{"compound": "monoclinic GaIn2BN4", "space_group": "Pm, no. 6", "method": "LAK", "harmonic average of the effective mass of holes over crystal directions [m_0]": 0.319}
{"compound": "VNbSe4", "space_group": "Cmmm", "system": "-1% biaxial strain in the (001) plane", "method": "DFT-PBE", "electronic DOS in a window of about ±0.2 eV centered on the Fermi energy [states/eV per atom]": 0.722, "degree of spin polarisation around EF [%]": 18.61, "largest atomic spin magnetic moment [μ_B]": 0.617}
{"compound": "rhombohedral nickel monoaluminide (NiAl)", "space_group": "R-3m, no. 166", "system": "under biaxial strain of +1.5% in the (0001) plane", "method": "MEAM (force field)", "volume per atom [Å^3/atom]": 13.0, "lab value": "unstrained NiAl (Pm-3m): volume 11.96 Å³/atom (diffraction)"}
{"compound": "tetragonal zirconium germanate (ZrGeO4)", "space_group": "I-4m2, no. 119", "system": "under 6 GPa pressure", "method": "DFT-PBE", "volume per atom [Å^3/atom]": 12.4, "lab value": "ZrGeO4 (I41/a) at ambient pressure: volume 10.41 Å³/atom (diffraction)"}
{"compound": "orthorhombic Cs2Se3", "space_group": "Cmc2_1, no. 36", "method": "DFT (r2SCAN)", "electron band mass [m_0]": 0.53}
{"compound": "monoclinic GeSi5N8", "space_group": "Pm, no. 6", "system": "under biaxial strain of +2.4% in the (010) plane", "method": "LAK", "remark": "doubtful", "harmonic average of the effective mass of holes over crystal directions [m_0]": 6.293}
{"compound": "PtB", "space_group": "P63/mmc", "method": "r²SCAN+rVV10", "heat of formation [eV/atom]": 0.20}
{"compound": "triclinic MnAs4", "space_group": "P-1, no. 2", "method": "PET-OMat-S (machine-learned potential)", "G_Hill [GPa]": 59.33, "E_Hill [GPa]": 146.0, "highest phonon frequency at q = 0 for the cell used in the calculation [cm⁻¹]": 295.7, "Voigt-Reuss-Hill Poisson ratio ν_VRH": 0.231, "isotropic aggregate VP [km s⁻¹]": 5.146, "S-wave velocity of the polycrystalline material [km s⁻¹]": 3.045}